GGA-PBEsol gives Ga4AlP4As (Imm2) an average volume per atom of 20.6 Å³/atom.

GGA-PBE gives CdHgSTe (R3m) an average volume per atom of 31.8 Å³/atom.

r²SCAN gives MgCdZn₂O₄ (P1) an average volume per atom of 13.4 Å³/atom.

GGA-PBE gives Hf6BSn2 (P-62m) an average volume per atom of 20.1 Å³/atom.

GGA-PBEsol predicts that TiGeSi₂O₈ (P3m1) (at a pressure of 15 GPa) has an average volume per atom of 17.7 Å³/atom.

PET-MAD-S 1.6 (machine-learned potential) gives NbMo₃C₂N₂ (Pm) an average volume per atom of 10.6 Å³/atom.

DFT-LDA gives TiS (P63/mmc) (+2.25% biaxial strain in the (0001) plane) an average volume per atom of 14.3 Å³/atom. Experimentally, unstrained TiS (P63/mmc) has a volume of 15.18 Å³/atom (diffraction).

GGA-PBE predicts that Mn₃RhN (Pm-3m) has an average volume per atom of 10.7 Å³/atom.

GGA-PBE gives ordered InAs₀.₇₅P₀.₂₅ (P-43m) an average volume per atom of 28.8 Å³/atom.

PET-OMat-S (machine-learned potential) gives Li (Im-3m) an average volume per atom of 20.2 Å³/atom. Experiment gives it a volume of 21.63 Å³/atom (293 K, diffraction).

vdW-DF-C09 gives 4H-carborundum (biaxial ε∥ = +0.75%, (0001) plane) an average volume per atom of 10.7 Å³/atom. In experiments on unstrained SiC (R3m), the volume is 10.35 Å³/atom (diffraction).

GGA-PBEsol predicts that LiAgCl₂ (R-3m) (uniaxial [1-100] strain of +1.6%) has an average volume per atom of 18.5 Å³/atom.